## CdI2-type PdTe<sub>2</sub>
r²SCAN results
ab-plane ρ × λ: 13.38 10⁻¹⁶ Ω m²
product of resistivity and electron mean free path along the c direction: 15.31 10⁻¹⁶ Ω m²

## TaC (P-62m)
MS2 results
remark: doubtful: it includes the strain energy of another functional's geometry
formation energy: -0.1 eV/atom
lab value: TaC (Fm-3m): formation enthalpy -35 kcal/mol (298 K)

## delafossite CuRhO2 (R-3m), +0.8% biaxial strain in the (0001) plane
MACE-MPA-0+D3(BJ) (machine-learned potential) results
volume: 12 A^3/atom
lab value: unstrained CuRhO2 (R-3m): volume 11.71 Å³/atom (diffraction)

## matlockite-type BaFCl (P4/nmm), at 1.5 GPa
PET-OMAD-S (machine-learned potential) results
arithmetic mean of the Voigt and Reuss shear moduli: 20.39 GPa
VRH Young's modulus: 54.19 GPa
elastic modulus C<sub>11</sub>: 80.70 GPa
elastic modulus C<sub>12</sub>: 34.28 GPa
elastic modulus C<sub>13</sub>: 42.70 GPa
elastic modulus C<sub>33</sub>: 73.02 GPa
lab value: BaFCl (P4/nmm) at ambient pressure: C11 71.9 GPa (sound velocities), C12 28.2 GPa (sound velocities), C13 31.9 GPa (sound velocities), C33 65.6 GPa (sound velocities)

## AlBNAs (R3m)
SCAN results
volume: 12 A^3/atom

## c-BN, (111)-plane biaxial strain: +1%, cell clamped out of plane
GGA-PBE results
reciprocal of the direction-averaged inverse hole effective mass: 0.522 mₑ
elastic strain energy: 3.749 meV per atom
average in-plane stress (tensile positive): 9.840 GPa

## ordered Sc<sub>0.5</sub>Al<sub>0.5</sub>N (P4/nmm)
GGA-PBEsol results
K<sub>0</sub>: 224 GPa

## zinc-blende ZnSe (F-43m), +1% biaxial strain in the (110) plane
GGA-PBEsol results
volume: 23 A^3/atom
lab value: unstrained ZnSe (F-43m): volume 22.55 Å³/atom (diffraction)

## CaSiF6 (Fm-3m)
r²SCAN results
ρ<sub>calc</sub>: 2.473 g/cc
average nearest-neighbor distance: 1.763 angstrom
cell length a: 7.879 angstrom
⟨d<sub>NN</sub>⟩ (Si site, 6-fold coordination): 1.693 angstrom
lab value: CaSiF6 (phase not stated): density 2.66 g/cm³ (291 K)

## TiMo<sub>3</sub> (Cmmm)
r²SCAN results
lowest ω<sub>opt</sub>(Γ) (< 0 if imaginary): 108.0 cm⁻¹

## TiAg2Al (P4mm)
r²SCAN results
θ<sub>D</sub> from the mean sound velocity: 333.6 K

## ordered PtTe<sub>0.25</sub>S<sub>0.75</sub> (I-42m)
r²SCAN results
remark: doubtful: it includes the strain energy of another functional's geometry
formation energy: -0.4 eV/atom